In the lab, unstrained ZnSe (F-43m) shows an electron mass of 0.13 m_e. According to GLLB-SC, sphalerite ZnSe (+2.4% uniaxial strain along [110]) has an electron effective mass of 0.12 mₑ. At the r2SCAN level, GeSn5N8 in F-43m (+3% uniaxial strain along [001]) shows an electron effective mass of 0.12 mₑ. According to LDA, InB7N8 in Cmm2 has an electron effective mass of 0.72 mₑ. At the r2SCAN+rVV10 level, ZnIn2GeO6 in I4/m shows an electron effective mass of 0.28 mₑ.